Simulation summary

Formula  Symmetry  Method  Result  measured
rhombohedral FNTh  R-3m, No. 166  HSE06  theoretical direct band gap 3.27 eV; ρ 9.40 g/cm3; energy above the convex hull of competing phases -129 meV atom⁻¹  band gap 3.0 eV (approximate experimental value)
orthorhombic K3S4Sb  -  HSE06  theoretical direct band gap 3.40 eV  -
rhombohedral Ag3ITe  R3, No. 146  HSE06  theoretical direct band gap 1.64 eV  -
calcite-type AlBO3  -  HSE06  theoretical direct band gap 8.06 eV  -
tetragonal I2InLi  I4_1/amd, No. 141  HSE06  theoretical direct band gap 2.14 eV  -
chalcopyrite As2GeZn  -  HSE06  theoretical direct band gap 1.12 eV  band gap 1.16 eV (thermal gap, extrapolated to 0 K, conductivity)
tetragonal BaLa2O7Sc2  P4_2/mnm, No. 136  r2SCAN  theoretical direct band gap 4.26 eV  -
tetragonal HfSSe  I4/m, No. 87  r²SCAN+rVV10  theoretical direct band gap 1.30 eV  -
monoclinic KLaSe4Si  P2_1, No. 4  HSE06  theoretical direct band gap 3.14 eV  -
BeAl2O4  Fd-3m  r²SCAN+rVV10  theoretical direct band gap 7.65 eV  BeAl2O4 (Pnma): band gap 9.0 eV (approximate value)
rhombohedral LaO4U  R-3m, No. 166  r2SCAN  theoretical direct band gap 0.91 eV  -
orthorhombic ClGaTe  Pnnm, No. 58  HSE06  theoretical direct band gap 3.16 eV  -